Compound, Space group, Case, expt., Method, Remark, Result
PdSn4, No. 68, constrained to the AuSn4 lattice, -, MACE-MPA-0 (machine-learned potential), -, lowest optical phonon frequency at Γ (imaginary shown as negative) 35.00 1/cm
pyrite-type SiO2, No. 205, at a pressure of 1.5 GPa, -, BKS (force field), -, lowest optical phonon frequency at Γ (imaginary shown as negative) 308.4 1/cm
SrPH, No. 160, -, -, PET-OMat-S (machine-learned potential), without LO-TO splitting, highest Γ-point phonon frequency 2126 1/cm
MgHfZrPd, P4mm, -, -, DFT (r2SCAN), -, phonon-limited basal-plane resistivity at room temperature 16.09 μΩ cm; phonon-limited electrical resistivity ρ_c at room temperature 24.34 μΩ cm; EPC constant λ 0.300; electron mean free path at room temperature 9.070 nm
LaNbO4, P2/c, -, LaNbO4 (C2/c): volume 13.95 Å³/atom (diffraction), DFT-PBEsol, -, mean atomic volume 14 Å^3/atom
Ti2MoAu, No. 225, -, -, DFT-PBEsol, without LO-TO splitting, highest Γ-point phonon frequency 240 1/cm
WN2, No. 227, -, -, DFT (r2SCAN), -, lowest optical phonon frequency at Γ (imaginary shown as negative) 69.01 1/cm
ScSbSe, No. 129, +1.5% strain applied along the [001] axis, -, r2SCAN+SOC, -, mean atomic volume 25 Å^3/atom